DFT results

HSE run on SnGe8Si [#8] finished: calculated VBM–CBM gap = 0.64 eV
r2SCAN+rVV10 run on K2(HF)4F2·H2O [C2] finished: average volume per atom = 12.3 Å^3/atom
r²SCAN run on Ni3PtB [#221] finished: bulk elastic modulus = 216 GPa
GGA-PBE run on V7S8 [P-3m1], no spin finished: formation energy = -0.92 eV per atom
GGA-PBE run on Li3AgS2 [#167] finished: crystallographic density D_x = 3.06 g cm⁻³, decomposition energy (negative if stable) = 90 meV per atom, cohesive energy = 3.20 eV per atom
GGA-PBE run on rock-salt AlN finished: calculated VBM–CBM gap = 4.43 eV [observed: AlN (phase not stated): band gap 6.2 eV (extrapolated to 0 K, Varshni fit)]
HSE run on HBO2 [#31] finished: formation energy = -1.45 eV per atom [observed: HBO2 (phase not stated): formation enthalpy -794.25 kJ/mol, or -2.058 eV/atom (298.15 K)]
GGA-PBE run on SrMgAu [#62] finished: average volume per atom = 26.8 Å^3/atom
DFT-LDA run on NaSr2Cd2Bi4 [C2/m] finished: crystallographic density D_x = 7.91 g cm⁻³, Fermi-level density of states = 0.33 per eV per atom
DFT-LDA run on GaAlSb2 [#115] finished: magnetic moment per atom = 0.00 Bohr magnetons per atom
GGA-PBE run on CaGeB3 [C2/m] finished: magnetic moment per atom = 0.00 Bohr magnetons per atom
r2SCANh run on YAlO3 [#62] finished: average volume per atom = 10.1 Å^3/atom [observed: YAlO3 (P63/mmc): volume 12.34 Å³/atom (diffraction)]
r²SCAN run on K2FeIO6 [#163] finished: average volume per atom = 14.6 Å^3/atom
the learned potential PET-MAD, at its own relaxed structure and not DFT's run on ScMoO3 [R-3] finished: mean atomic volume of the MLFF-optimized structure = 11.33 Å^3/atom, formation energy ΔE_f with structures relaxed and evaluated by a machine-learned interatomic potential = -2.673 eV per atom, energy relative to competing phases from a machine-learning potential at its own optimized geometries = 216 meV per atom
r2SCAN+U run on CdMn2O3 [#71] finished: crystallographic density D_x = 6.39 g cm⁻³, decomposition energy (negative if stable) = 24 meV per atom
r2SCAN+U run on Mn2OF2 [#15] finished: formation energy = -2.50 eV per atom